Computed values

| crystal | space group | system | theory | volume [Å³ per atom] | experiment |
|---|---|---|---|---|---|
| gallium phosphate | I-4 | - | HSE06 | 15.4 | GaPO4 (P3121): volume = 12.74 Å³/atom (293 K, diffraction) |
| Nb3V3AlSn | R3 | - | HSE06 | 16.1 | - |
| TiNb5W2Al4 | I4mm | - | r2SCAN-L | 16.6 | - |
| LiAgAl2Te2Se2 | C2 | - | r2SCAN+rVV10 | 26.3 | - |
| Bi2Se2Te | I4/mmm | - | HSE06 | 30.0 | Bi2Se2Te (R-3m): volume = 29.43 Å³/atom (diffraction) |
| Rb2MnSnS4 | I-42m | - | HSE06 | 27.6 | - |
| MnCuZn6 | P4/mmm | -1% biaxial strain in the (001) plane | r2SCAN | 13.5 | - |
| SrCa5O6 | C2/m | (001) in-plane biaxial strain of -1.5% | PBEsol | 13.8 | - |
| B3AlAsSb3 | P3m1 | - | PBEsol | 19.0 | - |
| HfAuLi2 | F-43m | - | SCAN | 16.2 | - |
| MnPtNi4 | Cmmm | -1.5% [100] uniaxial strain | HSE12s | 13.5 | - |
| Ba2BiI | R-3m | - | r2SCAN | 47.4 | - |
| ZrGe2O6 | P-31m | - | r2SCAN+D3(BJ)-ATM | 10.4 | - |
| CdI2-type palladium ditelluride | - | - | vdW-DF2 | 29.9 | volume = 23.90 Å³/atom (113 K, diffraction) |
| AgCu5 | Cmmm | - | PBEsol | 12.2 | - |
| NaZnCl3 | R-3 | - | HISS | 22.2 | - |
| In4GeSb2Se | I-42m | - | MS1 | 32.5 | - |
| TiMo2TaSi4 | Pmm2 | -1.5% [010] uniaxial strain | HISS | 14.5 | - |
| YAlN2 | P3m1 | -3% uniaxial strain along [1-100] | LDA | 13.7 | - |
| Pt5SiAs | P4/mmm | - | LDA | 15.3 | - |
| Al2B2PAs3 | Cm | - | MACE-MPA-0+D3(BJ) (machine-learned potential) | 17.2 | - |
| W2Ru5Cu | Amm2 | - | PBEsol | 13.6 | - |
| NaLiMgS2 | I-4m2 | - | PBEsol | 20.1 | - |
| Co3PtN | Pm-3m | -2% biaxial strain in the (001) plane | r2SCAN | 10.6 | - |